First-principles data

V4Al2O13 (C2) | PBE | cell volume per atom: 29 Å^3/atom
Cr3Li3Te4I4 (R3m) | r2SCAN | cell volume per atom: 29 Å^3/atom
Sc2RaSe4 (Pnma) | r2SCAN+rVV10 | cell volume per atom: 26 Å^3/atom
zircon-type scandium arsenate | HSE06 | cell volume per atom: 12 Å^3/atom
Ce10Co2Si5 (I422) | r2SCAN | cell volume per atom: 24 Å^3/atom
OsGd3C4 (Immm) | r2SCAN | cell volume per atom: 14 Å^3/atom
Ir2Pb3Ca3O12 (P1) | r2SCAN | cell volume per atom: 14 Å^3/atom
calcium metatantalate (R3) | r2SCANh | cell volume per atom: 13 Å^3/atom [experimental value: CaTa2O6 (Pnma): volume 12.41 Å³/atom (diffraction)]
SnTi8 (Cmcm) | PBE | cell volume per atom: 18 Å^3/atom
VCuBaSe4 (I-4) | r2SCAN+rVV10 | cell volume per atom: 25 Å^3/atom
PdCu3O4 (C2/c) | r2SCAN | cell volume per atom: 11 Å^3/atom
Cu4Cs3O8 (P-1) | r2SCAN | cell volume per atom: 19 Å^3/atom
CuLaAs (P3), spin-restricted | r2SCAN | cell volume per atom: 24 Å^3/atom
Cu2TeS3 (Cm) | r2SCAN+rVV10 | cell volume per atom: 19 Å^3/atom
copper(I) tetrathiomolybdate (I-42m) | PBE | cell volume per atom: 25 Å^3/atom
SnBiI2 (R-3m) | r2SCAN+rVV10 | cell volume per atom: 40 Å^3/atom
Ga5Cu2Li3Se10 (C222) | r2SCAN+rVV10 | cell volume per atom: 22 Å^3/atom
Sr2SnTe3 (Imm2) | r2SCAN+rVV10 | cell volume per atom: 36 Å^3/atom
V2CuNaO6 (Immm) | r2SCAN | cell volume per atom: 10 Å^3/atom
PtBaKAs (Pnma) | r2SCAN+rVV10 | cell volume per atom: 27 Å^3/atom
potassium diiodoargentate (I-42d) | r2SCAN+rVV10 | cell volume per atom: 37 Å^3/atom
Ta3W2GeC4 (P-6m2), no spin | r2SCAN | cell volume per atom: 12 Å^3/atom
Mg4Zr5Zn (P4/mmm) | r2SCAN | cell volume per atom: 22 Å^3/atom
BeCs2SiO4 (F-43m) | r2SCAN+rVV10 | cell volume per atom: 14 Å^3/atom